## ordered Ge0.25Sn0.75O2 [P2/m], V_Sn[0] (site 1 of 2), 48-atom cell
DFT (PBEsol) results
mean outward shift of the defect site's first shell of neighbours: 0.038 Å
largest shift of a host atom: 0.084 Å

## ordered LiCl0.5I0.5 [R-3m], V_I[0], 28-atom cell
RPBE results
net spin moment of the cell: 1 μB
largest spin moment on one atom: 0.014 μB

## BaSrZrTiO6 [Pmm2]
rigid-ion Morse (force field) results
remark: doubtful
elastic Debye temperature: 570.6 K

## C54 TiGe2, (001) surface, 8.7 Å film
DFT (PBEsol) results
work function: 4.11 eV

## BiSeCl [Pnma], (001) surface, 11.7 Å film
HSE06@PBE results
calculated smallest direct gap: 2.413 eV

## WMo5 [C2/m]
DFT (r2SCAN) results
density of states within about 0.2 eV of the Fermi level: 0.523 states/eV per atom

## GaAs [P3m1], Ga_As[0], 36-atom cell, Ga-rich
MACE-MPA-0 (machine-learned potential) results
defect formation energy: 0.63 eV

## VMoGe4 [P2_1/m], (100) surface, 12.6 Å film
DFT (PBE) results
density of states within about 0.2 eV of the Fermi level: 0.721 states/eV per atom

## SnCSi10 [Pm]
DFT (r2SCAN) results
remark: doubtful: it includes the strain energy of another functional's geometry
energy of mixing from SnSi5 and CSi5 in the P3m1 structure: -8.549 meV/atom

## MgZr3 [Pm-3m], (111) surface, 7.7 Å film
PET-OMat-S (machine-learned potential) results
surface energy: 1.38 J/m2

## Pb3SSeTe [P3m1], (11-20) surface, 10.9 Å film
DFT (PBEsol) results
surface energy: 0.44 J/m2

## YLuCl6 [C2], nanosheet, 4 layers
PBE+D3(BJ) results
ionization energy: 8.13 eV

## bcc Fe [Im-3m], Mo substituting for Fe, 1 in 32
DFT (r2SCAN) results
remark: doubtful
density of states within about 0.4 eV of the Fermi level: 0.701 states/eV per atom
spin polarisation near the Fermi level: -41.76 %
net spin moment of the cell: 77.31 μB
largest spin moment on one atom: 2.772 μB

## ordered CuAl0.5Ga0.5O2 [P-3m1], Zn_Cu, 1 in 8
PBE+D3 results
calculated widest gap near the Fermi level: 0.674 eV
calculated gap between filled and empty levels: 0.000 eV
lab value: undoped CuAl0.5Ga0.5O2 (alloy, R-3m): band gap = 2.84 eV (optical absorption)

## ordered AgAl0.25Ga0.75O2 [R-3m]
SevenNet-l3i5 (machine-learned potential) results
volume: 12.2 Å³/atom

## W3Mo5 [Pmmm], neutral W vacancy (next to 6 Mo and 2 W), 32-atom cell, W-rich
DFT (PBEsol) results
remark: doubtful: it includes the strain energy of another functional's geometry
defect formation energy: 3.64 eV

## marcasite FeTe2 [Pnnm], (010) surface, 6.1 Å film
DFT (LDA) results
remark: doubtful
work function: 4.96 eV

## K3P [P63/mmc], (0001) surface, 14.6 Å film
DFT (LDA) results
surface energy: 0.26 J/m2

## ordered GaTe0.25Se0.5S0.25 [Cm]
MACE-MPA-0+D3(BJ) (machine-learned potential) results
energy of formation: -0.55 eV/atom

## Ru2IrAg [Pmmm], Pd_Ru, 6.25% Pd
DFT (PBE) results
density of states within about 0.4 eV of the Fermi level: 1.189 states/eV per atom

## Sb2Se3 [Pnma]
PET-MAD-S 1.6+D3(BJ) (machine-learned potential) results
volume: 27.9 Å³/atom
lab value: volume = 27.09 Å³/atom (diffraction)

## L12 PtCu3, (111) surface, 4.3 Å film
DFT (PBE) results
mean distance to the nearest neighbour: 2.570 Å
distance between the film's outermost nuclei: 2.185 Å
shortest distance between two atoms: 2.562 Å

## Li4CuCoO4 [P2/m], neutral Co-on-Cu antisite, 40-atom cell
DFT (PBE) results
largest spin moment on one atom: 1.106 μB

## thortveitite-type Y2Si2O7, (110) surface, 10.7 Å film
DFT (PBEsol) results
mean distance to the nearest neighbour: 1.739 Å
distance between the film's outermost nuclei: 9.633 Å
shortest distance between two atoms: 1.622 Å

## ScGaAl2O6 [R3], neutral Al vacancy (site 1 of 2), 40-atom cell
DFT (r2SCAN) results
net spin moment of the cell: 3 μB
largest spin moment on one atom: 0.507 μB

## ZrTiN [Cmmm], (100) surface, 3.5 Å film
r2SCAN+SOC results
density of states within about 0.2 eV of the Fermi level: 0.769 states/eV per atom

## ordered CdHf0.5Zr0.5O3 [R3]
MACE-MPA-0 (machine-learned potential) results
volume: 13.7 Å³/atom

## C14 HfAl2 [P63/mmc], (10-10) surface, 9.0 Å film
DFT (PBEsol) results
mean distance to the nearest neighbour: 2.705 Å
distance between the film's outermost nuclei: 8.002 Å
shortest distance between two atoms: 2.457 Å

## MgZn2O3 [P3m1], V_O[0] (next to 4 Zn), under +0.75% of biaxial strain in the (0001) plane ({111} on the underlying cubic axes), 24-atom cell
DFT (PBE) results
mean outward shift of the defect site's first shell of neighbours: -0.157 Å
largest shift of a host atom: 0.250 Å

## TiTaAlC [P-3m1]
optB86b-vdW results
density of states within about 0.4 eV of the Fermi level: 0.331 states/eV per atom

## B2 AlIr [Pm-3m], neutral Ir vacancy, 32-atom cell
DFT (r2SCAN) results
mean outward shift of the defect site's first shell of neighbours: -0.119 Å
largest shift of a host atom: 0.119 Å

## CdI2-type MgCl2, Au_Mg, 1 in 9
PBE+D3(BJ) results
net spin moment of the cell: 1 μB
largest spin moment on one atom: 0.436 μB